First-principles data

MnZn3 (space group P4/mmm)
functional: revPBE
calculated bandgap energy: 0.00 eV

Ga2B3P5 (space group Imm2), +2.4% uniaxial strain along [001]
functional: DFT (PBEsol)
strain energy: 5.304 meV atom⁻¹
σ_uniaxial (tensile > 0): 4.917 GPa

PrMnCo (space group Ima2), -2.4% biaxial strain parallel to (001)
functional: DFT (PBE)
remark: doubtful
N(E) within ~0.2 eV of EF: 2.279 states/eV per atom

BaSr2Ti3O9 (space group P-3m1)
functional: DFT (PBE)
remark: doubtful: it includes the strain energy of another functional's geometry
enthalpy of formation: -3.14 eV per atom

GeWO5 (space group I4mm)
functional: DFT (PBE)
volume per atom: 16.6 Å^3/atom

ordered Ga0.2Sc0.8N (space group I4/m), at the lattice parameters of InSc4N5
functional: DFT (PBEsol)
remark: without LO-TO splitting
highest optical phonon frequency at Γ: 531 cm^-1

ordered Ti0.5Hf0.5Se2 (space group P-3m1)
functional: DFT (PBEsol)
N(E) within ~0.2 eV of EF: 0.198 states/eV per atom

PTeAsSe2, sheet, uniaxial strain εyy = +6%, y in-plane and ⊥ shortest lattice vector
functional: MACE-MPA-0 (machine-learned potential)
remark: doubtful: it relaxed to a cell whose proportions differ from the given one's by over 8%
strain energy: -1.028 meV atom⁻¹
uniaxial stress (tension positive): -0.151 N/m

SrFe3Ti4O12 (space group Im-3)
functional: DFT (r2SCAN)
total magnetic moment per atom: 0.60 μ_B/atom

CoCuInAl (space group P4mm)
functional: PET-OMat-S (machine-learned potential)
remark: without LO-TO splitting
highest optical phonon frequency at Γ: 303 cm^-1

1T-PtSe2
functional: rev-vdW-DF2
volume per atom: 20.6 Å^3/atom
expt.: volume = 20.18 Å³/atom (diffraction)

FeNi2 (space group I4/mmm), at the lattice parameters of PtNi2
functional: DFT (PBE)
total magnetic moment per atom: 1.34 μ_B/atom
expt.: unstrained FeNi2 (alloy, Fm-3m): saturation moment per atom = 1.444 μB (2 K, SQUID)

Cu4OS (space group P-43m)
functional: PBE+U
hole effective mass mh* harmonically averaged over directions: 0.637 mₑ

rutile HfO2 (space group P42/mnm)
functional: DFT (PBE)
remark: doubtful: it includes the strain energy of another functional's geometry
energy difference ΔE with respect to the fluorite structure: -69.59 meV atom⁻¹

LiAgSn (space group P6_3/mmc)
functional: DFT (PBE)
remark: doubtful
N(E) within ~0.2 eV of EF: 0.260 states/eV per atom

ordered Zr0.5Ti0.5Se2 (space group R-3m)
functional: PET-MAD-S 1.6 (machine-learned potential)
volume per atom: 21.1 Å^3/atom
expt.: Zr0.5Ti0.5Se2 (P2/m): volume = 23.13 Å³/atom (diffraction)